DFT results

Q: What does r²SCAN give for Y4CuAg3 in P4/mmm, no. 123?
A: The ρ × λ (worst axis) is 16.5 ×10⁻¹⁶ Ω m².

Task: estimate the r²SCAN result for Sc4Co2RuSn in R-3m.
Answer: Sc 3d partial density of states at the Fermi level per eV per Sc atom 0.28, Co 3d partial density of states at the Fermi level per eV per Co atom 0.14, Ru 4d partial density of states at the Fermi level per eV per Ru atom 0.090, Sn 5s partial density of states at the Fermi level per eV per Sn atom 0.013 and Sn 5p partial density of states at the Fermi level per eV per Sn atom 0.057

Q: What does r²SCAN+rVV10 give for CuCrTe4 in P2/m?
A: The N(E_F) including spin-orbit coupling is 0.28 per eV per atom.

Task: estimate the r²SCAN result for TaNbRh2 in P4/mmm, no. 123.
Answer: nearest-neighbour Ta–Rh distance 2.77 angstrom and nearest-neighbour Nb–Rh distance 2.80 angstrom

Task: estimate the HSE06 result for K3CrRh2Se6 in C2/m, no. 12.
Answer: calculated electronic band gap 1.9 eV

Task: estimate the r²SCAN+U shifted to the HSE06 gap result for Mn2CrF6 in P42/mnm.
Answer: refractive index n (λ → ∞) 1.51, high-frequency dielectric constant 2.29, refractive index at a wavelength of 589 nm 1.52, optical birefringence (λ → ∞) 0.013, birefringence at 589 nm 0.014 and Abbe number (ν_d) 60

Q: What does r²SCAN give for La3MgIn2 in P4/mmm, no. 123?
A: The avg. Im ε_inter for λ from 800 to 2500 nm is 36.

Q: What does r²SCAN give for NiPt2Cu2 in C2/m?
A: The V_zz(Ni) is -2.24 ×10²¹ V/m², the nickel electric field gradient (EFG) asymmetry parameter is 0.86, the Ni quadrupolar coupling constant C_Q (absolute value) is 8.78 MHz, the max. NQR freq. (Ni) is 4.90 MHz, the V_zz(Cu) is 1.14 ×10²¹ V/m² and the copper electric field gradient (EFG) asymmetry parameter is 0.03.

Q: What does r²SCAN give for Hf2Ir2BiSb in Pm, no. 6?
A: The E_f is -0.9 eV per atom.

Task: estimate the HSE06 result for K3NaO(NO2)2 in Immm, no. 71.
Answer: calculated direct band gap 1.99 eV and calculated band gap with SOC 1.99 eV

Q: What does r²SCAN give for K2Pt(NO2)4Br2 in P21/c, no. 14?
A: The energy above the convex hull is 21 meV atom⁻¹, the cohesion energy is 3.78 eV per atom, the mass density is 3.56 g/cc and the formation energy with SOC is -0.723 eV per atom.

Task: estimate the r²SCAN result for Cu2InGaTe4 in I-4, no. 82.
Answer: r²SCAN bandgap excluding SOC 0.66 eV
In the lab, Cu2InGaTe4 (alloy, I-42d) shows a band gap of 1.27 eV (film, optical absorption).

Q: What does r²SCAN give for TiFe4Rh in F-43m?
A: The ratio of absorption cross-section to particle volume for a small sphere suspended in water at wavelengths of 400 to 700 nm is 13 μm²/μm³ and the ratio of absorption cross-section to particle volume for a small sphere suspended in water at wavelengths of 700 to 1350 nm is 3.4 μm²/μm³.

Task: estimate the r²SCAN result for Mg2Pd5Pt4 in P-1, no. 2.
Answer: 45 component of the elastic stiffness tensor in Voigt notation -13.4 GPa, 46 component of the elastic stiffness tensor in Voigt notation -7.7 GPa and 56 component of the elastic stiffness tensor in Voigt notation 7.7 GPa

Task: estimate the r²SCAN result for Ca2LaSbO6 in P21/c, no. 14.
Answer: E(VB) − E(VB−1) 0.07 eV

Q: What does r²SCAN give for SrTiNi2 in P4/mmm?
A: The E_f is -0.1 eV per atom.